At the DFT (PBEsol) level, tetragonal InGaP₂ (P4̄m2, no. 115) (constrained to the InGaAs₂ lattice) shows a min. optical phonon freq. at Γ (imag. as negative) of 84.74 cm^-1. According to HSE06@PBE, ilmenite-type LiAsO3 (R-3) has a calculated E_gap of 5.48 eV. At the DFT (PBEsol) level, NaBiF6 (Fm-3m) (remark: doubtful) shows a hole effective mass (harmonic mean over directions) of 5.040 m_0. At the SCAN level, alpha-quartz silicon dioxide shows a calculated E_g^dir of 7.009 eV. As measured, SiO2 (P42/mnm) has an optical gap of 8.75 eV (single crystal, 290 K, optical absorption threshold).